HSE06 gives MgAg2SiSe4 in I-42m, #121 (uniaxial strain ε = -3% along [001]) a calculated band-gap energy of 1.82 eV.
HSE06+D3(BJ) predicts that PN2F5 in P1 (at 3 GPa) has a calculated band-gap energy of 10.04 eV.
HSE06+D3(BJ) predicts that Hg4Br3Cl3I2 in Fmm2, #42 has a calculated band-gap energy of 2.02 eV.
HSE06 gives ordered Mg0.2Cd0.8Se in I-4m2, #119 a calculated band-gap energy of 1.85 eV.
r2SCAN+rVV10 gives RuNiGe in P4/nmm a calculated band-gap energy of 0.00 eV.
WC predicts that AgZnVO4 in I-4 (+1.6% biaxial strain in the (100) plane, other dimensions held) has a calculated band-gap energy of 2.24 eV.
PBE0-1/3 gives LiThNSe in R-3m, #166 a calculated band-gap energy of 4.07 eV.
HSE06 predicts that TiWNi2Zn2 in P-3m1, #164 has a calculated band-gap energy of 0.00 eV.
HSEsol gives La3Hg2 in I4/mmm, #139 a calculated band-gap energy of 0.00 eV.
LDA predicts that BaZrN2 in P4/nmm, #129 has a calculated band-gap energy of 0.99 eV. As measured, it has a band gap of 1.97 eV (polycrystal, optical absorption edge).
PBEsol predicts that ZnAsInS4 in Imma, #74 has a calculated band-gap energy of 0.92 eV.
PBEsol gives AlTaO4 in I41md, #109 a calculated band-gap energy of 2.64 eV.
LDA (VWN) gives TaIr2Ni in P4/mmm, #123 a calculated band-gap energy of 0.00 eV.
LDA predicts that AgNi2In in P63/mmc, #194 (using the MgNi2In cell parameters) has a calculated band-gap energy of 0.00 eV.
r2SCANh gives SiC in P42/mnm, #136 a calculated band-gap energy of 3.03 eV. Experiment gives SiC (phase not stated) a band gap of 3.0 eV (300 K, hexagonal polytype, c = 15.117 A).
r2SCAN predicts that Ga3PAs2 in P3m1, #156 (uniaxial strain ε = +1.5% along [0001]) has a calculated band-gap energy of 1.15 eV.
HSE06+D3(BJ) gives SnPtS2TeSe in C2/m, #12 a calculated band-gap energy of 1.02 eV.
GW (G₀W₀@HSE06) gives RbKCa2As2 in P4mm, #99 a calculated band-gap energy of 2.47 eV.
LAK predicts that Fe3Al in Fm-3m (+3.6% biaxial strain in the (111) plane) has a calculated band-gap energy of 0.00 eV. As measured, unstrained Fe3Al (Fm-3m) has a band gap of 0 eV (metallic, no gap).
evGW0@r2SCAN gives MgCdTeS in Pm, #6 a calculated band-gap energy of 2.36 eV.
PBEsol gives PtAg2Zn3 in P4/mmm a calculated band-gap energy of 0.00 eV.
rev-vdW-DF2 predicts that LaSc2AlN4 in Pmmm, #47 has a calculated band-gap energy of 0.00 eV.
OFR2 predicts that HfTi2NbN4 in Pmm2, #25 has a calculated band-gap energy of 0.00 eV.
B1WC gives Rb2CdGeSe4 in I-42m, #121 (using the K2CdGeSe4 cell parameters) a calculated band-gap energy of 2.73 eV.
HSEsol predicts that VHg2 in I4/mmm has a calculated band-gap energy of 0.00 eV.
PBEsol+DMFT gives monoclinic CoAs2 a calculated band-gap energy of 0.00 eV. In the lab, it shows a band gap of 0.35 eV (thermal gap, approximate).
PBEsol+D3(BJ) predicts that Al2PAs in P3m1 has a calculated band-gap energy of 1.64 eV.
BLYP gives Zr4PdHg in P4/mmm, #123 a calculated band-gap energy of 0.00 eV.
B3PW91 predicts that MgZn3Te4 in P3m1 has a calculated band-gap energy of 2.49 eV. In the lab, MgZn3Te4 (alloy, F-43m) shows a band gap of 2.4 eV (UV-vis-NIR transmittance).
HSEsol gives Gd2ScInO in P4/mmm (remark: not the ground state) a calculated band-gap energy of 0.00 eV.
DD-RSH-CAM gives InGa2P3 in I-4m2 (+2.4% biaxial strain in the (001) plane, other dimensions held) a calculated band-gap energy of 1.62 eV.
LDA predicts that K2CO3 in P63/mcm, #193 has a calculated band-gap energy of 3.86 eV.